1. AuBa4Sb2 (space group R-3m, rhombohedral), 197Au Mössbauer parameters: r2SCAN+rVV10 ΔEQ(Au) -0.23 mm/s, zz component of the Au electric-field-gradient tensor in its principal axis system -2.21 ×10²¹ V/m², ηQ(Au) 0.00
2. BeGeAsP (space group I212121, orthorhombic): HSE06+SOC thermopower S (undoped, T = 600 K) 75 μV/K
3. TiHfO4 (space group P2/c, monoclinic), point defect Cr_Hf: r2SCAN with HSE06 band edges (remark: further charges may be stable) transition level ε(+2/+1) measured from the VBM 1.33 eV, transition level ε(+2/+1) measured down from the CBM 3.50 eV
4. UCr2K2Te6 (space group C2/m, monoclinic): r2SCAN+rVV10 shifted to the HSE06 gap index of refraction at 589 nm for light polarized perpendicular to the ab-plane 2.68, refractive index for 589 nm light polarised parallel to the b-axis 3.33, refractive index at 589 nm for light polarized along a 3.44
5. Ti4Zr (space group I4/m, tetragonal): DFT-r2SCAN electron population outside the atomic regions per formula unit 0.22
6. Pt4RhMn3 (space group Cmmm, orthorhombic): r2SCAN+SOC Rh orbital moment for magnetization along the a axis 0.034 μB, orbital moment μL of Rh for spins parallel to the c axis -0.003 μB
7. Ti3Ba4O10 (space group Fmm2, orthorhombic), point defect Nb_Ti, 4a site (0, 0, 0.49), most favorable growth conditions for the defect: r2SCAN with HSE06 band edges (remark: further charges may be stable) formation energy E_f of the defect with charge +1 for a Fermi level at the top of the valence band -3.30 eV
8. sulvanite VCu3S4 (space group P-43m, cubic), geometry optimized with r2SCAN: G₀W₀@HSE06 calculated band gap Eg 2.2 eV [lab value: optical gap 1.3 eV (at an unstated temperature, by infrared absorption)]
9. Sr3MoO6 (space group R-3): DFT-r2SCAN effective mass of the electron polaron 5.1 m0
10. MoNa3O4Cl (space group P4/nmm, tetragonal), 300 K: DFT-r2SCAN ω at 90% κph accumulation 350 cm-1
11. In2AuSr2 (space group C2/m, monoclinic), 197Au Mössbauer parameters: DFT-r2SCAN ΔEQ(Au) 1.87 mm/s, zz component of the Au electric-field-gradient tensor in its principal axis system 17.3 ×10²¹ V/m², ηQ(Au) 0.33
12. YBO2Te (space group Cmc21), at 300 K: DFT-r2SCAN lattice thermal conductivity along the a axis within a single 100 nm grain 4.2 W m⁻¹ K⁻¹, κL ∥ b (within one 100 nm grain) 1.3 W m⁻¹ K⁻¹, c-axis lattice thermal conductivity of a single 100 nm grain 8.9 W m⁻¹ K⁻¹
13. IrNb4Ti4 (space group I4/mmm, tetragonal): DFT-r2SCAN zz component of the Ir electric-field-gradient tensor in its principal axis system 25.2 ×10²¹ V/m², ηQ(Ir) 0.00, magnitude of the Ir quadrupole coupling constant 497 MHz, highest ν_NQR(Ir) 248 MHz
14. Cu3LiK4F12 (space group Im-3m, cubic): r2SCAN shifted to the HSE06 gap real part of the complex refractive index at 589 nm 0.82
15. PbCo2(HPO3)3 (space group Cm): r2SCAN+U square root of the a-axis mean-square displacement of H at 298 K 0.171 Å, rms displacement u_rms of H along [010] at T = 298 K 0.172 Å, rms displacement of H along c at 298 K 0.126 Å, square root of the a-axis mean-square displacement of P at 298 K 0.077 Å, rms displacement u_rms of P along [010] at T = 298 K 0.076 Å, rms displacement of P along c at 298 K 0.088 Å
16. Ir2NiMo (space group Pmmn, orthorhombic): DFT-r2SCAN zz component of the Ir electric-field-gradient tensor in its principal axis system -8.51 ×10²¹ V/m², ηQ(Ir) 0.56, magnitude of the Ir quadrupole coupling constant 168 MHz, highest ν_NQR(Ir) 88.3 MHz
17. InIrLa2 (space group P4/mmm, tetragonal): DFT-r2SCAN zz component of the Ir electric-field-gradient tensor in its principal axis system 7.16 ×10²¹ V/m², ηQ(Ir) 0.00
18. WP3O9 (space group Cc, monoclinic), 300 K: r2SCAN+U phonon frequency below which 50% of the heat is carried for a grain size of 100 nm 46 cm-1
19. PtPdSc (space group P63/mmc, hexagonal): DFT-r2SCAN zz component of the Pt electric-field-gradient tensor in its principal axis system -22.9 ×10²¹ V/m², ηQ(Pt) 0.00
20. AgAu4 (space group I4/m), 197Au Mössbauer spectrum: DFT-r2SCAN ΔEQ(Au) -0.20 mm/s, zz component of the Au electric-field-gradient tensor in its principal axis system -1.66 ×10²¹ V/m², ηQ(Au) 0.97
21. AlFe2Si (space group P4/mmm, tetragonal): DFT-r2SCAN a* (CIELAB colour) -3
22. Sn6PtSb (space group C2/m, monoclinic): DFT-r2SCAN zz component of the Pt electric-field-gradient tensor in its principal axis system 4.60 ×10²¹ V/m², ηQ(Pt) 0.91
23. Mg2TiIr5B2 (space group P4/mbm), holes: r2SCAN+SOC (remark: The undoped crystal's own electrons and holes change the coefficient by 10 μV/K or more up to 10²¹ per cm³ at 300 K, up to 10²¹ at 600 K and up to 10²¹ at 900 K, and the second set's often at heavier doping and lower temperature too. Those values hang on the overlap, and on giving electrons and holes the same relaxation time. r2SCAN can close a real gap) (S²σ/τ)_max at T = 600 K 3.0 ×10¹⁰ W/(m K² s), (S²σ/τ)_max at T = 900 K 6.6 ×10¹⁰ W/(m K² s)
24. A15 Cr3Si: r2SCAN+SOC orbital magnetic moment of chromium with spins along [110] -0.001 μB
25. a-SrO gate dielectric on Ge: DFT-r2SCAN (remark: a learned potential made the glass; this method failed its lab check) density of the insulating layer 4.264 g cm⁻³, optical dielectric constant of the insulator 3.365
26. Ca2GaAl7 (space group P4mm): DFT-r2SCAN average Bader charge of Al 0.02 e
27. IrSnAgS3 (space group Cmcm, orthorhombic): DFT-r2SCAN magnitude of the Ir quadrupole coupling constant 256 MHz, highest ν_NQR(Ir) 146 MHz
28. BaSe3 (space group P21212): r2SCAN+rVV10 shifted to the HSE06 gap α_dir(589 nm) 28 per μm
29. Mo2SeS3 (space group P-6m2, hexagonal), holes: r2SCAN+SOC (remark: The undoped crystal's own electrons and holes change the coefficient by 10 μV/K or more up to 10¹⁹ per cm³ at 900 K, and the second set's often at heavier doping and lower temperature too. Those values hang on the gap, and on giving electrons and holes the same relaxation time. r2SCAN usually makes a gap too narrow) (S²σ/τ)_max at room temperature 5.4 ×10¹⁰ W/(m K² s), (S²σ/τ)_max at T = 600 K 14 ×10¹⁰ W/(m K² s), (S²σ/τ)_max at T = 900 K 25 ×10¹⁰ W/(m K² s)
30. MnHgCu2Se4 (space group I-42m, tetragonal): DFT-r2SCAN ηQ(Se) 0.01
31. CuBSe2 (space group C2/m, monoclinic), 300 K: DFT-r2SCAN anharmonic phonon linewidth as a percentage of phonon frequency (weighted by heat capacity) 2.7
32. AuHf4SiC2 (space group P-6m2, hexagonal): DFT-r2SCAN zz component of the C electric-field-gradient tensor in its principal axis system 0.10 ×10²¹ V/m²